Simulation summary

Compound, Space group, Functional, Result, measured
wurtzite CdSe, P63mc, r2SCAN+rVV10, density 5.59 g/cm³; energy above competing phases -376 meV/atom; cohesive energy 2.74 eV/atom, "density 5.66 g/cm³ (cadmoselite, wurtzite type, X-ray density), cohesive energy 2.51 eV per atom (heats of formation)"
lanthanum copper oxyselenide, P4/nmm, HSE06 hybrid DFT, calculated least direct gap 2.72 eV; calculated band gap with spin-orbit coupling 2.63 eV, "band gap 2.82 eV, band gap 2.8 eV (ZrCuSiAs type)"